DFT results

PET-OMat (a learned potential that was trained on PBE), at its own relaxed structure and not DFT's gives B19 TiPd (Pmma, orthorhombic) a formation energy of -0.5 eV/atom.
HSE06 hybrid DFT predicts that Cu2CdSiS4 (Pmn21, orthorhombic) has a formation energy of -0.7 eV/atom.
vdW-DF-cx predicts that OsTe2 (Pa-3) has a formation energy of -0.1 eV/atom.
B3LYP predicts that AlB2-type YSi2 has a formation energy of -0.3 eV/atom.
PBE+D3 predicts that SnF4 (I4/mmm) has a formation energy of -2.4 eV/atom. Experimentally, it has a formation enthalpy of -1188 kJ/mol, or -2.463 eV/atom (298.15 K).
revTPSS gives Nb2AlC MAX phase (P63/mmc) a formation energy of -0.6 eV/atom.
DFT (PBE) gives Li2ZnSnSe4 (Pc) a formation energy of -0.8 eV/atom.
B3LYP predicts that cubic Mg2Ge has a formation energy of -0.4 eV/atom. Measurements on it find a formation enthalpy of -115 kJ/mol.
r²SCAN0 predicts that Cs2CdSn3Se8 (P212121, orthorhombic) has a formation energy of -0.8 eV/atom.
DFT (PBEsol) predicts that Hg3Se2Br2 (C2/m, monoclinic) has a formation energy of -0.4 eV/atom.
DFT (PBE) gives FeAl (Pm-3m) a formation energy of -0.3 eV/atom. Experiment gives FeAl (Pm-3m) a formation enthalpy of -50 kJ/mol (B2).
DFT-LDA predicts that claudetite (As2O3) (P21/c) has a formation energy of -1.4 eV/atom. Experimentally, it has a formation enthalpy of -654.8 kJ/mol (monoclinic (claudetite), 298 K).
HSE06, corrected for spin-orbit coupling gives Th2S3 (Pnma, orthorhombic) a formation energy of -2.2 eV/atom. When it is measured, the formation enthalpy is -1083.7 kJ/mol (298 K).
LAK gives AgBiP2Se6 (R-3, rhombohedral) a formation energy of -0.2 eV/atom.
HSE06+D3 predicts that perovskite BaZrS3 (Pnma, orthorhombic) has a formation energy of -2.1 eV/atom.
r2SCAN meta-GGA predicts that V5Ge3 (I4/mcm) has a formation energy of -0.4 eV/atom. Measurements on V5Ge3 (I4/mcm) find a formation enthalpy of -331.8 kJ/mol, or -0.4299 eV/atom (tetragonal, 298 K).
r²SCANh predicts that Co2FeGa (Fm-3m, cubic) has a formation energy of -0.2 eV/atom. Experiment gives it a formation enthalpy of -103.2 kJ/mol (powder, 298 K, high-temperature direct synthesis calorimetry).
revTPSS predicts that γ-CuBr (F-43m) has a formation energy of -0.1 eV/atom. Experiment gives it a formation enthalpy of -105 kJ/mol (single crystal, 298.15 K).
vdW-DF2 gives CdI2-type GeI2 (P-3m1) a formation energy of -0.4 eV/atom. Experimentally, it has a formation enthalpy of -77.83 kJ/mol (powder, 298 K, solution calorimetry).
PBE+D3 predicts that NdFeO3 (Pnma) has a formation energy of -2.4 eV/atom. In experiments on it, the formation enthalpy is -1360 kJ/mol (compiled experimental thermochemistry).
revPBE gives L12 LaPd3 (Pm-3m, cubic) a formation energy of -0.8 eV/atom.
r²SCANh gives MnSiO3 clinopyroxene a formation energy of -2.7 eV/atom. In the lab, MnSiO3 (rhodonite, P-1) shows a formation enthalpy of -1319 kJ/mol (298.15 K).
LAK predicts that 1T-VSe2 has a formation energy of -0.7 eV/atom.
r²SCAN+D4 predicts that rock-salt VO (Fm-3m, cubic) has a formation energy of -2.3 eV/atom. Experimentally, it has a formation enthalpy of -2.2 eV/atom (298 K).